{"formula": "SnGe5", "sg": "P3m1", "case": "(11-20) surface, 4.2 Å film, hydrogen-capped", "xc": "rev-vdW-DF2", "ionization potential (IP) [eV]": 5.1}
{"formula": "PtAg3Cu4", "sg": "Cm", "xc": "PBEsol", "mean density of states in a window of roughly ±0.4 eV centred on EF [states/eV per atom]": 0.319}
{"formula": "PdAuSn8(0 1 0) surface", "sg": "C222", "case": "thickness t = 17.3 Å", "xc": "vdW-DF-cx", "remark": "doubtful: it includes the strain energy of another functional's geometry", "specific surface energy [J/m²]": 0.7}
{"formula": "Sc2GaAlO6", "sg": "R3", "case": "Ce substituting for Sc (site 2 of 2), 1 in 8", "xc": "rSCAN", "net spin magnetic moment per cell [Bohr magnetons]": 1, "maximum local spin moment [Bohr magnetons]": 0.937}
{"formula": "zinc silicon nitride(11-20) surface", "sg": "P3m1", "case": "thickness t = 4.6 Å", "xc": "PBEsol", "ionization potential (IP) [eV]": 5.6}
{"formula": "Mo3IrO8", "sg": "R-3", "case": "neutral interstitial O, 24 atoms per supercell, pure elements as reference", "xc": "PBE", "defect formation energy [eV]": 1.2}
{"formula": "InGa3N4", "sg": "P3m1", "case": "Sn at the Ga position (site 3 of 3), 1 of 12 replaced", "xc": "PBE", "calculated largest eigenvalue gap in the neighborhood of the Fermi level [eV]": 0.534, "calculated E_LUMO − E_HOMO [eV]": 0.000, "lab value": "In0.25Ga0.75N (alloy, wurtzite, P63mc): band gap = 2.71 eV (film, spectroscopic ellipsometry)"}
{"formula": "indium antimonide(1 1 0) surface", "case": "thickness t = 11.7 Å", "xc": "PBE", "specific surface energy [J/m²]": 0.4}
{"formula": "indium sulfide(11-20) surface", "sg": "R-3", "case": "thickness t = 6.5 Å", "xc": "HSE06", "calculated min. direct gap [eV]": 2.800, "lab value": "bulk In2S3 (β, I41/amd): smallest direct gap = 2.03 eV (300 K, optical)"}
{"formula": "SnPtS2Se2", "case": "sheet", "xc": "PBEsol", "effective mass of electrons [m_e]": 0.50}
{"formula": "delta′-dititanium nitride(1 1 0) surface", "sg": "I41/amd", "case": "thickness t = 4.4 Å", "xc": "PBE", "mean density of states in a window of roughly ±0.2 eV centred on EF [states/eV per atom]": 1.231}
{"formula": "MoAs", "sg": "I41md", "case": "(110) surface, 5.9 Å film", "xc": "PET-OMat-S (machine-learned potential)", "specific surface energy [J/m²]": 1.5}
{"formula": "Li2O", "sg": "Fm-3m", "case": "(111) surface, 15.9 Å film", "xc": "PBEsol", "average distance from each atom to its closest neighbor [angstrom]": 1.979, "slab thickness between the outermost nuclei [angstrom]": 14.47, "shortest nearest-neighbor distance [angstrom]": 1.969}
{"formula": "W2Pt3Au3", "sg": "P4mm", "xc": "revPBE", "mean density of states in a window of roughly ±0.4 eV centred on EF [states/eV per atom]": 1.385}
{"formula": "ZrGa3(1 0 0) surface", "sg": "I4/mmm", "case": "thickness t = 7.7 Å", "xc": "PBEsol", "average distance from each atom to its closest neighbor [angstrom]": 2.732, "slab thickness between the outermost nuclei [angstrom]": 6.050, "shortest nearest-neighbor distance [angstrom]": 2.708}
{"formula": "Ni2Ga2S4BrCl3", "case": "ultrathin sheet", "xc": "r2SCAN", "remark": "doubtful", "electron spin polarization in an energy window around EF [%]": 33.30}
{"formula": "aluminum nitride(0 0 1) surface", "sg": "Fm-3m", "case": "thickness t = 18.2 Å", "xc": "r2SCAN", "ionization potential (IP) [eV]": 4.9, "lab value": "AlN (P63mc): ionisation energy = 9.5 eV (air-exposed epitaxial film, unchanged after sputter and anneal, synchrotron ARUPS)"}
{"formula": "VPtNi", "sg": "Imm2", "case": "(010) surface, 9.1 Å film", "xc": "PBEsol", "work function Φ [eV]": 4.7}
{"formula": "SnGeO4", "sg": "Pnc2", "case": "neutral Ge on the Sn site, 24 atoms per supercell, pure elements as reference", "xc": "rSCAN", "remark": "doubtful: it includes the strain energy of another functional's geometry", "defect formation energy [eV]": 0.6}
{"formula": "GaInO3(0001) surface", "sg": "R-3", "case": "thickness t = 18.8 Å", "xc": "PBEsol", "specific surface energy [J/m²]": 1.2}
{"formula": "Bi2Te2Se", "sg": "R-3m", "xc": "PBE+D4", "average volume per atom [Å³/atom]": 32}
{"formula": "Cu3Au-type AuAg3", "xc": "PBEsol", "mean density of states in a window of roughly ±0.4 eV centred on EF [states/eV per atom]": 0.267}
{"formula": "MoAg(0 1 0) surface", "sg": "P21/m", "case": "thickness t = 10.2 Å", "xc": "r²SCAN+SOC", "work function Φ [eV]": 4.5}
{"formula": "MgZn4O5(1 0 0) surface", "sg": "C2/m", "case": "thickness t = 4.3 Å", "xc": "rigid-ion Morse (force field)", "specific surface energy [J/m²]": 2.9}
{"formula": "silver", "case": "neutral interstitial O atom, 27 atoms per supercell, pure elements as reference", "xc": "MACE-MPA-0 (machine-learned potential)", "defect formation energy [eV]": 0.3}
{"formula": "villiaumite (sodium fluoride)", "case": "neutral Na-site vacancy, 32-atom host supercell", "xc": "PBEsol", "remark": "doubtful", "net spin magnetic moment per cell [Bohr magnetons]": 1}
{"formula": "HfV2TiO8", "sg": "Cmm2", "xc": "PBEsol+U", "net magnetic moment μ [μ_B/atom]": 0.2}
{"formula": "Mg4TeSe3", "sg": "P-43m", "case": "Cl substituting for Se, 1 in 12", "xc": "PBEsol", "cell parameter a [angstrom]": 6.063, "average distance from the dopant site to its 4 nearest neighbors [angstrom]": 2.647, "relative change in volume per atom [%]": 0.116}
{"formula": "TiVSi4(1 1 0) surface", "sg": "F222", "case": "thickness t = 8.1 Å", "xc": "LDA", "work function Φ [eV]": 4.4}
{"formula": "HfZr2Ti3N6", "sg": "P1", "case": "neutral N-site vacancy (next to 1 Hf, 3 Ti and 2 Zr), 36-atom host supercell", "xc": "r2SCAN", "mean density of states in a window of roughly ±0.4 eV centred on EF [states/eV per atom]": 0.392}
{"formula": "Ga3PAs2(0 1 0) surface", "sg": "Imm2", "case": "thickness t = 17.8 Å", "xc": "PBEsol", "E_vac − E_CBM [eV]": 4.2}
{"formula": "RhCoPt2", "sg": "C2/m", "xc": "PBEsol", "frequency of the lowest Γ-point optical mode (negative values denote imaginary frequencies) [cm^-1]": 109.5}